Benchmark for C8H10FeN4O6S2 (P-1)

Volume. In the lab it is 10.16 Å³/atom (300 K, diffraction). Calculations give 9.76 Å³/atom with r²SCAN+rVV10.